Calculated properties

When Ti3Pt (space group Cmcm) is calculated with PET-OMat-S (machine-learned potential) (remark: without LO-TO splitting), the highest optical phonon frequency at Γ is 238 cm-1.

We ran r2SCAN on trigonal Ge$_2$Sn$_4$Se$_5$Te (space group No. 156) (+1.5% shear, axes [1$\bar{1}$00] and [11$\bar{2}$0]) and found that its average distance from each atom to its closest neighbor is 2.807 angstrom, its minimum first-shell distance around Te is 2.828 angstrom and its distance from Te to its farthest first-shell neighbor is 3.389 angstrom.

When V5Se2S2 (space group C2/m) is calculated with PBEsol+DMFT, the largest persistent d-electron local moment in the paramagnet is 0.300 μB, the largest instantaneous d-electron local moment is 1.900 μB and the quasiparticle mass enhancement is 1.356.

When NaP3O8 (space group C2/m) (-3% uniaxial strain along [001]) is calculated with G0W0+BSE, the ground-state direct-exciton binding energy is 1.453 eV and the 589 nm refractive index with excitonic contributions included is 1.606.

We ran HSE06 on hexagonal PbIn$_2$C (space group No. 194) (using the In$_2$SnC cell parameters) and found that its calculated band-gap energy is 0.00 eV.

When hexagonal TiBiO$_3$ (space group No. 194) is calculated with PBEsol, the mass per unit volume is 7.453 g cm⁻³, the average distance from each atom to its closest neighbor is 2.055 angstrom, the unit cell dimension a is 3.519 angstrom, the lattice constant c is 12.66 angstrom and the average distance from the Bi site to its 6 nearest neighbors is 2.363 angstrom.

We ran GFN1-xTB (tight binding) on monoclinic ordered Sn$_{0.2}$Ge$_{0.2}$Si$_{0.6}$ (space group No. 12) and found that its min. optical phonon freq. at Γ (imag. as negative) is 42.19 cm-1.

We ran r2SCAN on monoclinic CaSrBa$_2$Li$_4$P$_4$ (space group No. 12) (+1.5% uniaxial strain parallel to [100]) and found that its calculated band-gap energy is 1.29 eV.

When orthorhombic Mg$_4$CaBaAs$_4$ (space group No. 67) is calculated with HSE06, the calculated band-gap energy is 1.03 eV.

When unstrained Ta3B4 (Immm) is measured, the volume is 10.30 Å³/atom (diffraction). When orthorhombic Ta$_3$B$_4$ (space group No. 71) (+0.75% uniaxial strain parallel to [001]) is calculated with PBEsol, the volume per atom is 10.3 A^3/atom.

When monoclinic Zr$_2$Hf$_3$N$_4$ (space group No. 12) (under an applied pressure of 5 GPa) is calculated with PBEsol, the DOS within ~0.2 eV of E$_F$ is 0.363 states/eV per atom.

When monoclinic BiAlO$_3$ (space group No. 12) is calculated with r2SCAN, the electron band mass is 0.73 m_0.

We ran SevenNet-0 (machine-learned potential) on orthorhombic PbZr$_3$O (space group No. 63) and found that its volume per atom is 18.8 A^3/atom.

We ran r²SCAN+SOC on tetragonal Al$_2$Pt$_2$Ce (space group No. 129) and found that its highest spin moment of any atom is 0.826 μB and its maximum magnitude of the site-projected orbital moment is 0.226 μB.

When Ti2FeN (space group P63/mmc) is calculated with LDA (remark: doubtful), the E$_f$ is -1.15 eV per atom.

We ran HSE06 on tetragonal ZnCd$_6$MgS$_8$ (space group No. 111) (under an applied pressure of 4 GPa) and found that its unit cell dimension a is 5.688 angstrom, its lattice constant c is 11.39 angstrom, its mass per unit volume is 4.601 g cm⁻³, its average distance from each atom to its closest neighbor is 2.414 angstrom, its minimum first-shell distance around S is 2.324 angstrom and its distance from S to its farthest first-shell neighbor is 2.502 angstrom.